Computed values

When Ga3AlN4 in I-42m, No. 121 is calculated with HSE06, the calculated smallest direct gap is 3.626 eV. Experiment gives Ga3AlN4 (alloy, P63mc) a band gap of 3.95 eV (film, 106 nm, 300 K, spectroscopic ellipsometry).

When zinc-blende CdTe in F-43m (+1.6% uniaxial strain along [110], other dimensions held) is calculated with LDA, the calculated smallest direct gap is 0.501 eV. Experimentally, unstrained CdTe (sphalerite, F-43m) has a band gap of 1.5 eV (at Γ).

When GeSi3 in P-6m2, No. 187 (-2% (0001) biaxial strain) is calculated with r2SCAN-L, the calculated smallest direct gap is 1.317 eV.

We ran HSE06 on CsRb3K2As2 in P3m1, No. 156 and found that its calculated smallest direct gap is 0.622 eV.

We ran GGA-PBEsol on Cu2O in Fd-3m, No. 227 and found that its calculated smallest direct gap is 1.088 eV. As measured, Cu2O (Pn-3m) has a band gap of 2.2 eV (direct).

We ran r2SCAN+rVV10 on BAs in R-3m and found that its calculated smallest direct gap is 2.316 eV. In experiments on BAs (zinc blende, F-43m), the smallest direct gap is 4.12 eV (300 K, spectroscopic ellipsometry).

When Ga2TeS in R3m (at 1 GPa) is calculated with HSE06+D3(BJ), the calculated smallest direct gap is 1.165 eV.

We ran HSE06+D3(BJ) on LaSc2F3At6 in Cm and found that its calculated smallest direct gap is 2.151 eV.

When MgCd3Se3Te in P3m1, No. 156 is calculated with r²SCAN, the calculated smallest direct gap is 0.782 eV.

When Rb2KTcO4 in I-4, No. 82 (at 5 gigapascals) is calculated with HSE06, the calculated smallest direct gap is 2.768 eV.

We ran HSE06 on w-BN in P63mc (+2.25% shear strain between [1-100] and [11-20]) and found that its calculated smallest direct gap is 9.816 eV, its energy relative to the unstrained cell is 3.951 meV/atom and its shear stress is 9.645 GPa. Experimentally, BN (hexagonal (layered), P63/mmc) has a smallest direct gap of 6.42 eV (film, 300 K, photocurrent excitation spectroscopy).

When InAl3AsSb3 in Cm, No. 8 (at 2 gigapascals) is calculated with WC, the calculated smallest direct gap is 0.503 eV.

We ran HSE06 on NaScCdF6 in P3, No. 143 and found that its calculated smallest direct gap is 7.458 eV.

We ran HSE06 on ZnWN2 in P6_3/mmc, No. 194 and found that its calculated smallest direct gap is 2.343 eV.

We ran HISS on stannite-type Cu2HgSnS4 (+1% axial strain in the [110] direction) and found that its calculated smallest direct gap is 1.328 eV, its energy relative to the unstrained cell is 0.554 meV/atom and its uniaxial stress, positive in tension is 0.848 GPa. As measured, unstrained Cu2HgSnS4 (I-42m) has a band gap of 0.9 eV (powder, diffuse reflectance).

When AgSbSe in Pnma is calculated with r²SCAN, the calculated smallest direct gap is 0.180 eV.

When SrF2 in P-62m, No. 189 is calculated with DD-RSH-CAM+SOC, the calculated smallest direct gap is 12.87 eV.

We ran GW (G0W0@r2SCAN) on CuCd2GaSe4 in I-42m, No. 121 (at the lattice parameters of CuHg2GaSe4) and found that its calculated smallest direct gap is 0.743 eV.

When BaSrYAsO6 in F-43m, No. 216 is calculated with GW (G0W0@r2SCAN), the calculated smallest direct gap is 6.235 eV.

We ran LDA on Pb2ZnO2Br2 in C2/m, No. 12 (at the lattice parameters of Pb2ZnO2I2) and found that its calculated smallest direct gap is 2.378 eV.

When InGa2Al2P5 in I-4m2, No. 119 (at the lattice parameters of InGa2Al2As5) is calculated with M08-SO, the calculated smallest direct gap is 3.594 eV.

When LuAlTa2O8 in P2/m, No. 10 is calculated with revPBE0, the calculated smallest direct gap is 4.756 eV.

We ran LDA on Y2AlInI8 in P-1, No. 2 and found that its calculated smallest direct gap is 0.286 eV.

We ran HSE06 on R-Nb2O5 (-3% axial strain in the [001] direction) and found that its calculated smallest direct gap is 4.374 eV, its energy relative to the unstrained cell is 9.417 meV/atom and its uniaxial stress, positive in tension is -8.034 GPa. In the lab, unstrained Nb2O5 (orthorhombic, Pbam) shows a band gap of 3.5 eV.

We ran N12-SX on RbK2LaBr6 in R3, No. 146 and found that its calculated smallest direct gap is 5.907 eV.

We ran HSE06 on Ra2SrHf2O7 in I4/mmm, No. 139 (at the lattice parameters of Ba2SrHf2O7) and found that its calculated smallest direct gap is 5.269 eV.

We ran LDA on ecandrewsite (ZnTiO3) and found that its calculated smallest direct gap is 3.048 eV. As measured, ZnTiO3 (R-3) has a band gap of 3.1 eV.

When SrCaOTe in P6_3mc, No. 186 is calculated with HSE06, the calculated smallest direct gap is 2.280 eV, the hole mass (harmonic mean over directions) is 0.671 m_e, the shear modulus (Hill average) is 18.02 GPa, the Young's modulus (Hill average) is 47.25 GPa, the elastic constant C11 is 57.00 GPa and the elastic constant C12 is 31.21 GPa.

We ran DD-r2SCANH+SOC on SrSn3O4 in P-62c, No. 190 (at the lattice parameters of BaSn3O4) and found that its calculated smallest direct gap is 3.269 eV.

When Cu2InGaS4 in I-4 (+1.8% shear strain between [001] and [110]) is calculated with HSE06, the calculated smallest direct gap is 1.692 eV, the energy relative to the unstrained cell is 0.910 meV/atom and the shear stress is 0.800 GPa.

We ran GGA-PBEsol on LiAgGa2S4 in I-42m, No. 121 (+1.2% (001) biaxial strain) and found that its calculated smallest direct gap is 1.382 eV.

We ran r2SCAN0 on Sc5Al3N8 in Pmmm, No. 47 and found that its calculated smallest direct gap is 2.499 eV.